{"formula": "Ag1 Cu2 I3", "sg": "Imm2", "xc": "r²SCAN+rVV10", "cell volume per atom [Å³/atom]": 29.1}
{"formula": "Mo3 N2 S6", "sg": "Amm2", "xc": "r²SCAN+D4", "cell volume per atom [Å³/atom]": 22.8}
{"formula": "Bi2 Ca1 Ce1 O6", "sg": "Cm", "xc": "r²SCAN", "cell volume per atom [Å³/atom]": 15.3}
{"formula": "KBCl4", "sg": "I-42m", "xc": "r²SCAN+rVV10", "cell volume per atom [Å³/atom]": 26.1}
{"formula": "MgAl2S4", "sg": "P21/m", "observed": "MgAl2S4 (Pnma): volume = 19.10 Å³/atom (diffraction)", "xc": "r²SCAN", "cell volume per atom [Å³/atom]": 21.0}
{"formula": "Ac1 Li1 Te2", "sg": "P3m1", "xc": "r²SCAN+rVV10", "cell volume per atom [Å³/atom]": 37.0}
{"formula": "Al1 Si2 Y2", "sg": "Immm", "observed": "volume = 20.17 Å³/atom (diffraction)", "xc": "r²SCAN", "cell volume per atom [Å³/atom]": 20.4}
{"formula": "Ba2 H6 Li1 Na1", "sg": "Fm3̄m", "xc": "r²SCAN", "cell volume per atom [Å³/atom]": 13.9}
{"formula": "P2 Si2 Tl1", "sg": "C2/m", "xc": "r²SCAN+rVV10", "cell volume per atom [Å³/atom]": 22.1}
{"formula": "Gd3 Ni1", "sg": "Pnma", "observed": "volume = 26.74 Å³/atom (diffraction)", "xc": "r²SCAN", "cell volume per atom [Å³/atom]": 27.3}
{"formula": "La1 Rh2 Si2", "sg": "I4/mmm", "xc": "r²SCAN", "cell volume per atom [Å³/atom]": 17.6}
{"formula": "YIrI", "sg": "C2/m", "xc": "r²SCAN+rVV10", "cell volume per atom [Å³/atom]": 28.2}
{"formula": "DyRuSi", "sg": "P4/nmm", "xc": "r²SCAN", "cell volume per atom [Å³/atom]": 19.0}
{"formula": "Bi1 Nb1 Ta2", "sg": "Pmm2", "case": "ISPIN = 1", "xc": "r²SCAN+rVV10", "cell volume per atom [Å³/atom]": 21.8}
{"formula": "β-MgPd₃", "sg": "Pm3̄m", "xc": "r²SCAN", "cell volume per atom [Å³/atom]": 15.2}
{"formula": "Ag1 Ba1 P1", "sg": "P4/nmm", "observed": "Ag1 Ba1 P1 (P63/mmc): volume = 25.76 Å³/atom (diffraction)", "xc": "r²SCAN+rVV10", "cell volume per atom [Å³/atom]": 25.1}
{"formula": "molybdenum monoarsenide", "sg": "I4₁md", "xc": "r²SCAN", "cell volume per atom [Å³/atom]": 16.2}
{"formula": "LuNiGa5", "sg": "P4/mmm", "xc": "r²SCAN", "cell volume per atom [Å³/atom]": 16.6}
{"formula": "Ba2CdAs2", "sg": "I4/mmm", "observed": "Ba2CdAs2 (Cmc21): volume = 32.18 Å³/atom (150 K, diffraction)", "xc": "r²SCAN", "cell volume per atom [Å³/atom]": 38.3}
{"formula": "dilithium metasilicate", "sg": "Aem2", "observed": "Li2SiO3 (Cmc21): volume = 9.83 Å³/atom (298 K, diffraction)", "xc": "GGA-PBEsol", "cell volume per atom [Å³/atom]": 10.1}
{"formula": "As2 Ba1 O6 Sn1", "sg": "R3̄m", "xc": "r²SCAN", "cell volume per atom [Å³/atom]": 15.2}
{"formula": "Cs1 H6 Mg2 Na1", "sg": "Fm3̄m", "xc": "r²SCAN", "cell volume per atom [Å³/atom]": 13.4}
{"formula": "I4 In1 Li1 O12", "sg": "P1̄", "xc": "HSE06+D3", "cell volume per atom [Å³/atom]": 14.6}
{"formula": "Al20 Ca1 Mg2", "sg": "Cmcm", "xc": "r²SCAN", "cell volume per atom [Å³/atom]": 17.8}
{"formula": "Al1 B4 Ta1", "sg": "P6/mmm", "xc": "r²SCAN", "cell volume per atom [Å³/atom]": 8.8}
{"formula": "RhOF", "sg": "Pna21", "xc": "r²SCAN", "cell volume per atom [Å³/atom]": 11.1}
{"formula": "Cl1 H1 Y1", "sg": "R3̄m", "xc": "vdW-DF-cx", "cell volume per atom [Å³/atom]": 18.3}
{"formula": "scandium oxide bromide", "sg": "Pmmn", "observed": "volume = 20.36 Å³/atom (293 K, diffraction)", "xc": "HSE06+D3", "cell volume per atom [Å³/atom]": 19.6}
{"formula": "vacancy-ordered double perovskite cesium hexachlorostannate(IV)", "observed": "volume = 30.97 Å³/atom (diffraction)", "xc": "r²SCAN+rVV10", "cell volume per atom [Å³/atom]": 30.2}
{"formula": "Au1 Si1 Th1", "sg": "P6̄m2", "observed": "volume = 21.81 Å³/atom (diffraction)", "xc": "r²SCAN+rVV10", "cell volume per atom [Å³/atom]": 22.1}
{"formula": "K2Pb2O3", "sg": "I213", "observed": "volume = 21.31 Å³/atom (diffraction)", "xc": "r²SCAN", "cell volume per atom [Å³/atom]": 21.5}
{"formula": "Ac1 S1", "sg": "Cmcm", "xc": "r²SCAN", "cell volume per atom [Å³/atom]": 28.6}